DFT results

Formula & Space group & System & Theory & Remark & Result & experiment \\
\hline
GaIn₂YN₄ & #111 & at the lattice parameters of YScIn₂N₄ & DFT-r2SCAN & without LO-TO splitting & highest optical phonon frequency at Γ 590 cm^-1 & - \\
AlRh₂Mn & #225 & - & DFT-PBEsol & - & density of electronic states g(E) within roughly 0.2 eV on either side of the Fermi level 0.587 states/eV per atom; average v_F 2.026 10⁵ m/s; spin polarisation in the vicinity of the Fermi level 87.80 %; maximum spin magnetic moment on a single atom 3.344 μ_B & - \\
PtSnS₂Te₂ & #10 & -3.6% strain along the [100] axis, no transverse cell relaxation & optB88-vdW & without LO-TO splitting & highest optical phonon frequency at Γ 288 cm^-1 & - \\
α-VIr & Cmmm & -2.4% uniaxial strain along [010] & DFT-HSE06 & - & cell volume per atom 13.3 A^3/atom & unstrained VIr (Cmmm): volume 13.67 Å³/atom (diffraction) \\